DFT results

D019 Ti3Sn (space group P63/mmc) by PBE -> theoretical band gap 0.00 eV
LiTlO2 (space group #141) by HSE06 -> theoretical band gap 1.25 eV
zincblende cadmium sulfide (space group #216) by HSE06@PBE -> theoretical band gap 2.04 eV [expt.: band gap 2.42 eV (sphalerite, 298 K)]
BN (space group F-43m), +1.5% biaxial strain in the (001) plane by PBE+D3 -> theoretical band gap 4.06 eV [expt.: unstrained BN (cubic, F-43m): band gap 6.4 eV]
zirconium monophosphide (space group #225) by r2SCAN -> theoretical band gap 0.00 eV
wurtzite GeC (space group P63mc), +2% biaxial strain in the (0001) plane, other dimensions held by B3LYP -> theoretical band gap 3.83 eV
rocksalt sodium bromide by HSE06@PBE -> theoretical band gap 5.33 eV [expt.: band gap 7.5 eV (rock-salt, approximate)]
In4P3As (space group R3m) by HSE06 -> theoretical band gap 1.08 eV
zincblende silicon carbide, uniaxial strain ε = +4.5% along [111] by HSE06 -> theoretical band gap 2.08 eV [expt.: unstrained SiC (cubic, F-43m): band gap 2.39 eV (300 K)]
zircon-type yttrium phosphate by HSE06@PBE -> theoretical band gap 8.09 eV [expt.: optical gap 8.55 eV (powder, 7 K, exciton peak in VUV luminescence excitation spectrum)]
RbYS2 (space group R-3m), +1.6% biaxial strain in the (0001) plane, other dimensions held by HSE06@PBE -> theoretical band gap 3.44 eV [expt.: RbYS2 (R-3m): band gap 4.04 eV (doped, band edge in photoluminescence excitation)]
ordered AlP0.5Sb0.5 (space group #115), under uniaxial strain of +1.5% in the [001] direction, other dimensions fixed by LAK -> theoretical band gap 1.23 eV